Calculated properties

| Crystal | Space group | Case | Theory | Remark | Result | experiment |
|---|---|---|---|---|---|---|
| orthorhombic Nd2MnO4 | No. 69 | on the lattice of Nd2CoO4 | HSE06 | - | magnetization M 0.08 μB per atom | - |
| tetragonal Fe3Co3Ni4 | No. 99 | - | MACE-MPA-0 (machine-learned potential) | without LO-TO splitting | highest Γ-point phonon frequency 254 cm-1 | - |
| monoclinic LiAgFeTe2 | No. 12 | - | PBEsol | not the ground state | average volume per atom 25.1 Å³ per atom | - |
| 15R-ZnS | No. 160 | at 3 GPa | HSE06 | - | calculated minimum direct band gap 3.670 eV | ZnS (zincblende, F-43m) at ambient pressure: band gap = 3.85 eV (19 K, measured value quoted from literature) |
| trigonal PdAu3Sn | No. 156 | - | SCAN | doubtful: it includes the strain energy of another functional's geometry | E_f -0.14 eV/atom | - |
| rhombohedral ordered AlAs0.5Sb0.5 | No. 160 | +2.4% biaxial strain in the (10-10) plane | LDA | without LO-TO splitting | highest Γ-point phonon frequency 346 cm-1 | - |
| α-cristobalite SiO2 | - | - | RPBE | doubtful: it includes the strain energy of another functional's geometry | structural energy difference relative to the P43212 form -0.04 meV atom⁻¹ | - |
| monoclinic ScAlSi2O7 | No. 5 | - | PBE | - | ρ_calc 3.377 g/cm³; ⟨d_NN⟩ 1.705 Å; lattice parameter a 6.342 Å; lattice parameter b 8.223 Å; c 4.633 Å; lattice angle β of the conventional cell 102.3 deg | - |
| tetragonal NbN | No. 109 | - | PBEsol | - | isotropic shear modulus μ (Hill approximation) 250.0 GPa; isotropic Young's modulus in the Voigt–Reuss–Hill (VRH) scheme 602.1 GPa; elastic stiffness c11 733.2 GPa; elastic stiffness c12 158.4 GPa; elastic stiffness c13 154.7 GPa | NbN (hexagonal epsilon-NbN, P63/mmc): shear modulus = 200.5 GPa (ceramic, 300 K, ultrasonic interferometry); NbN (hexagonal): Young's modulus = 480 GPa |
| orthorhombic ThCoGa4 | No. 63 | - | r2SCAN | - | average DOS within approximately ±0.4 eV of the Fermi level 0.384 states/eV per atom | - |
| tetragonal ordered Sc0.5Al0.5N | No. 123 | +3% biaxial strain in the (100) plane | r2SCAN | - | average volume per atom 10.5 Å³ per atom | - |
| monoclinic LaScTa2O8 | No. 8 | - | SevenNet-0 (machine-learned potential) | - | average volume per atom 13.9 Å³ per atom | - |
| Ni4InGaAl2 | Pmmm | - | PET-OMat-S (machine-learned potential) | - | average volume per atom 13.0 Å³ per atom | - |
| MnFeNi2 | Pmmm | +1% biaxial strain in the (001) plane | PBEsol | - | lattice parameter a 2.508 Å; lattice parameter b 3.578 Å; c 4.932 Å; ρ_calc 8.562 g/cm³; ⟨d_NN⟩ 2.452 Å; minimum first-shell coordination distance d_min of Mn 2.466 Å | - |
| orthorhombic Rb2Pd3Te4 | No. 70 | +2% uniaxial strain along [100] | PBE | - | lattice parameter a 7.047 Å; lattice parameter b 11.86 Å; c 28.75 Å; ρ_calc 5.531 g/cm³; ⟨d_NN⟩ 2.936 Å; minimum first-shell coordination distance d_min of Te 2.649 Å | - |
| rhombohedral HfSnO4 | No. 166 | - | r2SCAN | - | electron band mass 0.38 m0 | - |
| trigonal Ca2NF | No. 164 | - | PBE | without LO-TO splitting | highest Γ-point phonon frequency 503 cm-1 | - |
| tetragonal RhCuAl4 | No. 97 | -1% uniaxial strain along [110] | PBE | - | average Poisson strain 0.328 % | - |
| γ-CuBr | F-43m | - | PBE | - | average volume per atom 23.5 Å³ per atom | volume = 23.03 Å³/atom (diffraction) |
| rhombohedral Fe5Ni | No. 166 | +1.6% biaxial strain in the (11-20) plane, other dimensions held | PBE | doubtful: the average over energy may be far from the value at the Fermi level itself, and can even change the other way | average DOS within approximately ±0.2 eV of the Fermi level 0.915 states/eV per atom; spin polarisation of the electronic states near the Fermi level -57.27 % | - |
| cubic ordered Zn0.25Cd0.75O | No. 215 | -1% biaxial strain in the (001) plane | PBE | - | average volume per atom 15.5 Å³ per atom | - |
| tetragonal WO3 | P4/ncc | +1.2% biaxial strain in the (001) plane | PBEsol | doubtful | electron band mass 0.25 m0 | unstrained WO3 (P21/c): electron mass = 0.9 m_e (298 K, approximate value) |
| rhombohedral ordered Mg0.8Zn0.2O | No. 166 | - | vdW-DF-cx | - | m_h* (harmonic average over directions) 1.171 m0 | - |
| monoclinic YLaSi2O7 | No. 5 | - | PBE | doubtful: it includes the strain energy of another functional's geometry | E_f -3.19 eV/atom | - |
| tetragonal NaLaTi2O6 | No. 123 | at 9 GPa | PW91 | - | calculated minimum direct band gap 2.279 eV | - |
| As4Se3S3 | - | sheet, +1% uniaxial strain along a shortest lattice vector | PBE0@PBE | - | calculated minimum direct band gap 3.484 eV | - |
| BaAl2ZrO6 | P4/mmm | - | SCAN | - | m_h* (harmonic average over directions) 1.962 m0 | - |
| rhombohedral ScInO3 | No. 161 | at 3 GPa | MACE-MPA-0+D3(BJ) (machine-learned potential) | - | average volume per atom 12.2 Å³ per atom | - |
| diamond (C) | - | -0.5% uniaxial strain along [110] | r2SCAN | - | static relative permittivity 5.8 | unstrained C (Fd-3m): static permittivity = 5.7 (roughly) |
| Ga3Al3AsP5 | P1 | - | RPBE | - | m_h* (harmonic average over directions) 0.268 m0 | - |
| orthorhombic IrPdSi2 | No. 25 | on the lattice of IrNiSi2 | PBEsol | - | average DOS within approximately ±0.2 eV of the Fermi level 0.265 states/eV per atom; mean Fermi speed 5.865 10⁵ m/s | - |
| WTaTe4 | - | nanosheet, -0.75% biaxial strain in its plane | PBE | - | ⟨d_NN⟩ 2.783 Å; thickness d from the bottommost to the topmost atom 4.319 Å; minimum first-shell coordination distance d_min of Ta 2.769 Å; maximum first-shell Ta–neighbour separation r_max 2.921 Å | - |